Cr3Si-type RhNb3, +1.5% (001) biaxial strain / hybrid DFT (HSE06) / calculated band-gap energy 0.00 eV [experimental value: unstrained RhNb3 (Pm-3n): band gap = 0 eV (a metal, no gap)]
lithium bromide LiBr2 in P-1, triclinic / r2SCAN50 / calculated band-gap energy 5.69 eV
lanthanum yttrium copper selenide LaYCu2Se4 in P-3m1, trigonal / DFT (r2SCAN) / heat of formation -1.32 eV/atom
HfRbCsBr4I2 in Cm, monoclinic / DFT (PBEsol) / mean clamped-ion dielectric constant 3.787 / orientationally averaged refractive index in the long-wavelength limit 1.946
Cd4Zn2SeTe5 in P3m1, trigonal, -3% (0001) biaxial strain / hybrid DFT (HSE06) (remark: without LO-TO splitting) / highest Γ-point phonon frequency 220 cm⁻¹
Al2GaBSb4 in R3m, rhombohedral / DFT (r2SCAN) / N(E) within ~0.2 eV of EF 0.031 states/eV per atom
intermetallic W2Al in I4/mmm, tetragonal / rev-vdW-DF2 (remark: without LO-TO splitting) / highest Γ-point phonon frequency 342 cm⁻¹
silver manganese indium telluride AgMn2InTe4 in I-42m, tetragonal, +1.5% (001) biaxial strain / MS0 / max. atomic spin moment ms 4.355 Bohr magnetons / strain energy 2.148 meV/atom / mean biaxial stress (tension positive) 0.778 GPa